Calculated properties

PET-OMat-S (machine-learned potential) predicts that trigonal In4Cu7Ni in P-3m1 (at 8 GPa) has an atomic volume of 14.0 A^3/atom.

LDA gives CsInO2 in P63/mmc (at 16 GPa) an atomic volume of 14.3 A^3/atom.

In the lab, Fe (Im-3m) at ambient pressure shows a volume of 11.77 Å³/atom (300 K, diffraction). EAM (force field) gives bcc iron (at 8 GPa) an atomic volume of 11.3 A^3/atom.

PBEsol gives TiMoIr3Co3 in P-4m2 (+2% biaxial strain in the (001) plane) an atomic volume of 13.0 A^3/atom.

PBE predicts that trigonal Cd3S2Te in P3m1 has an atomic volume of 29.2 A^3/atom.

In experiments on Ge (Fd-3m), the volume is 22.64 Å³/atom (298 K, diffraction). PBEsol gives simple cubic germanium an atomic volume of 19.0 A^3/atom.

r2SCAN gives SiGe5N8 in R-3m an atomic volume of 9.6 A^3/atom.

PBEsol gives rhombohedral Hf2CN in R-3m (biaxially strained by +1% in the (0001) plane) an atomic volume of 12.0 A^3/atom.

When CdSe (P63mc) is measured, the volume is 28.05 Å³/atom (diffraction). PBE predicts that zinc-blende cadmium selenide has an atomic volume of 29.8 A^3/atom.

PET-MAD-S 1.6 (machine-learned potential) predicts that rhombohedral Pb2SeTe in R-3m (biaxially strained by +2% in the (0001) plane) has an atomic volume of 32.9 A^3/atom.

PBE predicts that orthorhombic V2MoNbO8 in Pmmm (biaxially strained by +1.6% in the (001) plane) has an atomic volume of 11.3 A^3/atom.

PBE predicts that trigonal Fe8CrW3 in P3m1 (remark: doubtful) has an atomic volume of 12.0 A^3/atom.